Simulation summary

[DFT (PBEsol)] NaZnIrH6 [#216]: average electron effective mass = 0.60 m_e
[PET-OMAD-S (machine-learned potential)] PdCuZn [#107]: B_0 = 152 GPa
[OFR2] LaNi2B2 [#15]: calculated E_gap = 0.00 eV
[MS0] TaCu5Al4 [#123]: V/N = 13.1 A^3/atom
[DFT (PBEsol)] KMg4Sb3 [#166]: elastic Debye temperature θ_D = 248.3 K
[HSE12s] AgRuAu2 [I-4m2] (remark: doubtful: the run may have ended in a false, metastable or unconverged electronic or spin state; without LO-TO splitting): highest phonon wavenumber at q = 0 (without LO–TO splitting) = 186 cm⁻¹
[r2SCAN meta-GGA] ordered Hg0.25Cd0.75S0.25Te0.75 [#38]: highest phonon frequency at q = 0 for the cell used in the calculation = 247.3 cm⁻¹
[r2SCAN meta-GGA] Pd2CoAu [#123] (remark: without LO-TO splitting): highest phonon wavenumber at q = 0 (without LO–TO splitting) = 237 cm⁻¹
[HSE06 hybrid DFT] ScInGaN3 [#156]: calculated E_gap = 2.80 eV
[r2SCAN+D4] Au2O3 [#43] (remark: doubtful: it includes the strain energy of another functional's geometry): formation energy per atom = -0.16 eV atom⁻¹; vs lab value: formation enthalpy = -13 kJ/mol
[SOGGA11-X] GaBAs2 [R3m], +1% biaxial strain in the (10-10) plane, other dimensions held: calculated E_gap = 2.65 eV
[vdW-DF] ordered Cd0.8Zn0.2Se0.4Te0.6 [#160]: V/N = 33.5 A^3/atom
[HSE12s] ordered Rh2Ga0.5Al0.5Sn [#47] (remark: without LO-TO splitting): highest phonon wavenumber at q = 0 (without LO–TO splitting) = 286 cm⁻¹
[rigid-ion Morse (force field)] Sr2MnO3 [#71] (remark: doubtful: it relaxed to a cell whose proportions differ from the given one's by over 8%): frequency of the lowest Γ-point optical mode (negative values denote imaginary frequencies) = -55.92 cm⁻¹
[MS-B86bl] NiCo2SiGe [P-6m2], at 12 GPa: V/N = 11.4 A^3/atom
[MACE-MPA-0 (machine-learned potential)] K2SeSO8 [#1]: V/N = 17.6 A^3/atom
[HSE06 hybrid DFT] Ta2V5 [#139], fixed Ta2Nb5 cell: calculated E_gap = 0.00 eV
[HISS] Nb4SiCN2 [#25]: calculated E_gap = 0.00 eV
[optB86b-vdW] V4CrNi [#123]: V/N = 12.4 A^3/atom
[r2SCAN meta-GGA] ordered Ge0.5Si0.5C [#160]: calculated E_gap = 0.59 eV
[r2SCAN meta-GGA] ScRuCo2C [#123]: V/N = 11.8 A^3/atom
[PET-OMat-S (machine-learned potential)] ScSi2 [#11], fixed TiSi2 cell (remark: without LO-TO splitting): highest phonon wavenumber at q = 0 (without LO–TO splitting) = 490 cm⁻¹
[DFT (PBEsol)] CdAu5Al [P4/mmm]: formation energy per atom = -0.22 eV atom⁻¹
[r2SCAN+rVV10] CrIr3 [#10] (remark: not the ground state): V/N = 13.8 A^3/atom
[PBEsol+SOC] RuNi5Sn2 [#139]: DOS within ~0.2 eV of E_F = 1.247 states/eV per atom, largest local spin magnetic moment μ_spin = 0.376 μ_B, largest absolute orbital contribution to an atom's magnetic moment = 0.025 μ_B
[PET-OMAD-S (machine-learned potential)] MgSO4 [#31]: V/N = 10.8 A^3/atom; vs lab value: MgSO4 (Pnma): volume = 11.35 Å³/atom (293 K, diffraction)
[HSE06 hybrid DFT] In2Al5Sb7 [#160]: calculated E_gap = 1.42 eV
[SevenNet-l3i5 (machine-learned potential)] Mo2Si3C5 [#160], ε_[0001] = -1.5%, uniaxial: E_strain = 2.848 meV per atom, uniaxial stress (tension positive) = -5.369 GPa
[MEAM (force field)] MoPt [Pmma], +2.4% shear strain between [010] and [001]: frequency of the lowest Γ-point optical mode (negative values denote imaginary frequencies) = 78.40 cm⁻¹
[DFT (PBEsol)] ordered AlP0.5As0.5 [#26]: frequency of the lowest Γ-point optical mode (negative values denote imaginary frequencies) = 70.00 cm⁻¹, lattice thermal conductivity (κ_xx + κ_yy + κ_zz)/3 at 300 K = 37.34 W/m-K, mean phonon thermal conductivity κ_ph at 300 K, excluding phonon-isotope scattering = 37.34 W/m-K
[PET-OMat-S (machine-learned potential)] CoPdNi2In [#156]: formation energy per atom = 0.04 eV atom⁻¹
[HSE06 hybrid DFT] SrAg5 [#216], fixed LaAg5 cell: DOS within ~0.2 eV of E_F = 0.408 states/eV per atom